Computed values

Co2PtNiSi4 [Pm], +2% biaxial strain in the (010) plane by PET-OMat-S (machine-learned potential) -> V/N 13 A^3/atom
CuWO4 [P-1, No. 2], biaxially strained by +3% in the (010) plane by PBE -> V/N 12 A^3/atom; vs experiment: unstrained CuWO4 (P-1): volume = 11.10 Å³/atom (diffraction)